[HSE06 with spin-orbit coupling] orthorhombic HTeO2F (P212121): share of the conduction edge's spins on one axis in HSE06 = 100 %, spin splitting at the conduction edge in HSE06 = 302 meV, band gap with spin-orbit coupling in HSE06 = 4.57 eV, spin splitting at the valence edge in HSE06 = 20 meV, Rashba coefficient of the conduction edge in HSE06 = 0.94 eV Å, overall share of the conduction edge's spins on one axis in HSE06 = 100 %
[r2SCAN meta-GGA] orthorhombic Pb2OF2 (Cmme): volume = 20 Å³ per atom [measured: Pb2OF2 (P42/nmc): volume = 19.02 Å³/atom (diffraction)]
[DFT-LDA] ThRh2B2C (I4/mmm): depth of absorption at 30.4 nm by TDDFT = 19.2 nm, depth of absorption at 58.4 nm by TDDFT = 6.2 nm, reflectance at 30.4 nm by TDDFT = 1.85 %, reflectance at 58.4 nm by TDDFT = 16.6 %
[the Bethe-Salpeter equation (on r2SCAN's bands)] monoclinic Hg2OCl (C2/m): binding energy of the lowest singlet exciton by the Bethe-Salpeter equation = 0.244 eV
[r2SCAN with independent particles and HSE06's gap, at long wavelengths] K3CuAg2As2 (C2/m), gap: HSE06, wavelength: 589, thickness: 500: long-wave refractive index by independent particles = 2.72, long-wave birefringence by independent particles = 0.128
[vdW-DF3-opt2] α-thorium dicarbide (C2/c): net magnetic moment = 0.0 μB per atom
[r2SCAN meta-GGA] CaLaAgCd (P4mm) (remark: the magnetic order is undecided): net magnetic moment = 0.0 μB per atom
[r2SCAN meta-GGA] rhombohedral CuPd2Li (R-3m): density = 8.66 g/cm³, energy above competing phases = 71 meV/atom, cohesive energy = 3.65 eV/atom, states at Fermi level = 0.39 per eV per atom